DFT results

According to r2SCAN meta-GGA, the (11-21) surface of hexagonal Mg2Ni (space group P6222) (no spin) has a γ_surf of 1.2 J m⁻². At the r2SCAN meta-GGA level, V5B6 (space group Cmmm) shows a bulk modulus K of 291 GPa. At the r2SCAN meta-GGA level, AcIr (space group Cmcm) shows a bulk modulus K of 79 GPa. According to r2SCAN meta-GGA, Ba3Sr4O7 (space group R-3m) has a magnetic moment of 0.0 μB per atom. According to r2SCAN meta-GGA, ZrCuSiAs (space group P4/nmm) has a magnetic moment of 0.0 μB per atom. According to r2SCAN meta-GGA, the (10-10) surface of D019 Co3Pt (space group P63/mmc) has a work function Φ of 5.0 eV. At the r²SCAN+rVV10 level, the (100) surface of Rb3Hg4Bi2 (space group C2/m) shows a work function Φ of 3.0 eV. At the r2SCAN meta-GGA level, SrMgP2O7 (space group P21/c) shows a bulk modulus K of 68 GPa. At the r²SCAN+rVV10 level, Ca5P3H (space group P63/mcm) shows a ΔH_f of -1.3 eV/atom. According to r2SCAN meta-GGA, the (101) surface of SrAu3Ge (space group P4/nmm) has a work function Φ of 3.8 eV. According to r2SCAN meta-GGA, MgAlH5 (space group C2221) (remark: the crystal is unstable) has a H2 release energy of 0.14 eV per molecule. According to HSE06, with r²SCAN's spin-orbit correction, chalcopyrite AgAlTe2 has a calculated energy gap of the cell's light-absorbing material of 1.93 eV. As measured, it has a band gap of 2.27 eV (chalcopyrite, 300 K). At the r2SCAN meta-GGA level, the (10-10) surface of TaOs3 (space group P63/mmc) shows a work function Φ of 5.1 eV. At the r²SCAN+rVV10 level, the (0001) surface of 2H-PbI2 shows an ionisation energy of 6.6 eV. At the GW (G₀W₀@r²SCAN) level, Be3N2 (space group Ia-3) shows a calculated energy gap of 5.4 eV. Measurements on Be3N2 (Ia-3) find a band gap of 3.8 eV (film, ellipsometry). At the PBEsol+DMFT at 600 K, paramagnetic level, Cu2Mn3O8 (space group C2/m) shows a largest single-axis instantaneous local moment from dynamical mean-field theory of 3.13 μ_B, a largest long-lived local moment along one axis in paramagnetic DMFT of 2.94 μ_B and a DMFT-calculated electronic gap of the paramagnet of 1.9 eV. According to r2SCAN meta-GGA, Dy4MgCo (space group F-43m) has a shear modulus of 21 GPa and an E-modulus of 57 GPa. According to r2SCAN meta-GGA, CaAg2O4 (space group I41/a) has a volume of 13 A^3/atom. At the r²SCAN+rVV10 level, AgZn2AlTe4 (space group I-42m) shows a density of 5.52 g/cm^3, an energy relative to the most stable decomposition products of 5 meV per atom and an energy of cohesion of 3.00 eV/atom. At the r²SCAN+U level, In3CrF6 (space group R-3) (remark: the magnetic order is undecided) shows a magnetic moment of 0.3 μB per atom. At the r2SCAN meta-GGA level, Y5Al3C4 (space group C2/m) shows a volume of 18 A^3/atom. At the r²SCAN+rVV10 level, Sc7Rh2Se2 (space group Imm2) shows a density of 5.11 g/cm^3, an energy relative to the most stable decomposition products of -12 meV per atom, an energy of cohesion of 5.32 eV/atom and a total DOS at the Fermi energy of 0.65 per eV per atom. At the r²SCAN+U level, Y2V2O7 (space group P-1) (remark: the magnetic order is undecided) shows a maximum local moment m_max of 1.29 μ_B and a saturation magnetization of 0.15 T. According to r2SCAN meta-GGA, the (001) surface of Fe8Al (space group I4/mmm) has a γ_surf of 2.3 J m⁻².